DFT results

Experimentally, MnFeNiGa (F-43m) has a = 5.799 Å (powder X-ray diffraction). According to PBEsol, MnFeNiGa [#216] has a unit-cell parameter a of 5.667 Å, a crystal density of 8.728 g/cc, a ⟨d_NN⟩ of 2.454 Å and an average distance from Fe to its 8 nearest neighbors of 2.454 Å.
In the lab, TiRu (Pm-3m) shows a = 3.06 Å (CsCl type). At the r2SCAN level, B2 TiRu [#221] shows a unit-cell parameter a of 3.066 Å.